Computed values

formula, system, theory, maximum aqueous decomposition free energy between pH 5 and 9 and between 0.6 and 1 V [eV atom⁻¹], "worst-case fractional loss of atoms other than oxygen and hydrogen by dissolution or gas release in the window pH 5 to 9, 0.6 to 1 V [%]", "Pilling–Bedworth-type ratio (O-containing solid product volume over parent volume) at the point of lowest stability in the pH 5 to 9, 0.6 to 1 V window", "log₁₀ S_max (solubility S in mol kg⁻¹, pH 5 to 9, E = 0.6 to 1 V)"
laurionite-type PbOHI, "pH: 5 9, window: concentration", "a Pourbaix diagram (PBE, with tabulated energies of ions and oxides)", 0.05, 100, 0.0, -4.0